vdW-DF-cx gives InAlNSb (Cm, No. 8) a density of states within about 0.2 eV of the Fermi energy of 0.239 states/eV per atom.

PBEsol gives Ag2NiGeO4 (Pmm2, No. 25) ((001) in-plane biaxial strain of +2%) a density of states within about 0.2 eV of the Fermi energy of 0.294 states/eV per atom, a spin polarization near E_F of 21.50 %, a maximum site-projected spin moment of 0.511 μB, a ΔE vs. the undeformed cell of 6.915 meV atom⁻¹ and a mean biaxial stress (tension positive) of 4.737 GPa.

LDA gives Zr2Si3C3Sn2 (R3m, No. 160) a density of states within about 0.2 eV of the Fermi energy of 0.390 states/eV per atom.

LDA predicts that Sr2CdGaBi4 (I-4m2) has a density of states within about 0.2 eV of the Fermi energy of 0.290 states/eV per atom.

SCAN gives L12 NiAu3 (under uniaxial strain of +3% in the [110] direction) (remark: doubtful) a density of states within about 0.2 eV of the Fermi energy of 0.613 states/eV per atom and an average electron speed at the Fermi level of 5.191 10⁵ m/s.

PBEsol gives eta-Hf3N2 a density of states within about 0.2 eV of the Fermi energy of 0.322 states/eV per atom.

PBEsol predicts that the Ag-Au compound AgAu (R-3m, No. 166) has a density of states within about 0.2 eV of the Fermi energy of 0.270 states/eV per atom and an average electron speed at the Fermi level of 13.40 10⁵ m/s.

PBE predicts that hexagonal WC (P-6m2) has a density of states within about 0.2 eV of the Fermi energy of 0.139 states/eV per atom, a Hill-averaged shear modulus G_H of 290.2 GPa, a polycrystalline Young's modulus (Hill) of 698.5 GPa, a single-crystal elastic constant C11 of 718.9 GPa, a single-crystal elastic constant C12 of 234.3 GPa and a single-crystal elastic constant C13 of 168.1 GPa. Experimentally, WC (P-6m2) has a shear modulus of 274 GPa (δ-WC, hexagonal), a Young's modulus of 710 GPa, a C11 of 720 GPa (single crystal), a C12 of 254 GPa (single crystal, ultrasonic pulse-echo) and a C13 of 267 GPa (single crystal).

r2SCAN gives CuCdInO3 (P3m1) (at 5 GPa) a density of states within about 0.2 eV of the Fermi energy of 0.353 states/eV per atom.

vdW-DF-C09 gives GeBiSbSe4 (R3m) a density of states within about 0.2 eV of the Fermi energy of 0.357 states/eV per atom.

PBE gives PbSnO2Se (P4/mmm, No. 123) a density of states within about 0.2 eV of the Fermi energy of 0.119 states/eV per atom.

r2SCAN predicts that tantalum vanadium selenide (TaVSe5) (I4mm, No. 107) has a density of states within about 0.2 eV of the Fermi energy of 0.634 states/eV per atom.

PBE+D3(BJ) gives tin mercury selenide (SnHgSe2) (P-6m2, No. 187) (at the lattice parameters of PbHgSe2) (remark: doubtful) a density of states within about 0.2 eV of the Fermi energy of 0.067 states/eV per atom.

LDA predicts that HfTi3Si4 (Pmmm) has a density of states within about 0.2 eV of the Fermi energy of 0.493 states/eV per atom.

WC gives hafnium tantalum tungsten carbide (HfTa2WC4) (R3m, No. 160) a density of states within about 0.2 eV of the Fermi energy of 0.308 states/eV per atom.

optB88-vdW predicts that Sr2In2SnPb (P3m1) has a density of states within about 0.2 eV of the Fermi energy of 0.310 states/eV per atom.

WC gives the Fe-Ni compound Fe2Ni (P-3m1, No. 164) a density of states within about 0.2 eV of the Fermi energy of 1.257 states/eV per atom, an average electron speed at the Fermi level of 2.634 10⁵ m/s, a spin polarization near E_F of -62.27 % and a maximum site-projected spin moment of 2.535 μB.

r2SCAN predicts that Mg3Y2In3 (P-6m2) has a density of states within about 0.2 eV of the Fermi energy of 0.577 states/eV per atom.

revPBE gives TaNBr (Cmmm, No. 65) (6 GPa) a density of states within about 0.2 eV of the Fermi energy of 0.420 states/eV per atom.

PBEsol gives Sb2PI (R-3m, No. 166) (4.5 GPa) a density of states within about 0.2 eV of the Fermi energy of 0.535 states/eV per atom and an average electron speed at the Fermi level of 8.209 10⁵ m/s.

WC predicts that TiZrN2 (P-6m2) (on the lattice of HfZrN2) has a density of states within about 0.2 eV of the Fermi energy of 0.315 states/eV per atom and an average electron speed at the Fermi level of 3.819 10⁵ m/s.

PBE predicts that ordered Ta0.5Nb0.5Al3 (C2/m, No. 12) has a density of states within about 0.2 eV of the Fermi energy of 0.139 states/eV per atom.

revPBE gives the Ti-Ta-Mo compound TiTaMo6 (P4/mmm, No. 123) (1.5 GPa) a density of states within about 0.2 eV of the Fermi energy of 0.578 states/eV per atom.

PBE+D3(BJ) predicts that GaBAsSb (Pmm2, No. 25) (remark: doubtful) has a density of states within about 0.2 eV of the Fermi energy of 0.055 states/eV per atom.

PBE predicts that titanium chromium selenide (TiCrSe2) (P-3m1, No. 164) has a density of states within about 0.2 eV of the Fermi energy of 0.564 states/eV per atom, an average electron speed at the Fermi level of 2.788 10⁵ m/s and a spin polarization near E_F of 1.40 %.

WC gives the Cu-Al-Sn compound CuAlSn (I4mm, No. 107) (at the lattice parameters of CuInSn) a density of states within about 0.2 eV of the Fermi energy of 0.424 states/eV per atom and an average electron speed at the Fermi level of 10.39 10⁵ m/s.

PBE+D3(BJ) predicts that ordered Ta0.5Nb0.5STe (P-6m2, No. 187) ((0001)-plane biaxial strain: +3%, cell clamped out of plane) has a density of states within about 0.2 eV of the Fermi energy of 0.890 states/eV per atom, a ΔE vs. the undeformed cell of 20.81 meV atom⁻¹ and a mean biaxial stress (tension positive) of 5.125 GPa.

PBE predicts that palladium manganese silicide (PdMnSi) (P-62m, No. 189) (at the lattice parameters of NbMnSi) has a density of states within about 0.2 eV of the Fermi energy of 0.641 states/eV per atom, a spin polarization near E_F of -44.44 % and a maximum site-projected spin moment of 2.605 μB.

PBE predicts that Ti2MoNbRu4 (Pmmm) has a density of states within about 0.2 eV of the Fermi energy of 0.881 states/eV per atom.

GFN1-xTB (tight binding) gives NbWS4 (P-6m2) (+1.5% biaxial strain in the (0001) plane) a density of states within about 0.2 eV of the Fermi energy of 0.772 states/eV per atom, a ΔE vs. the undeformed cell of 4.635 meV atom⁻¹ and a mean biaxial stress (tension positive) of 2.693 GPa.

r2SCAN predicts that the Hf-V compound Hf2V (P-3m1, No. 164) ((0001) in-plane biaxial strain of +1%) has a density of states within about 0.2 eV of the Fermi energy of 0.890 states/eV per atom.

rev-vdW-DF2 gives PtSSe (P63mc, No. 186) (1 GPa) a density of states within about 0.2 eV of the Fermi energy of 0.598 states/eV per atom.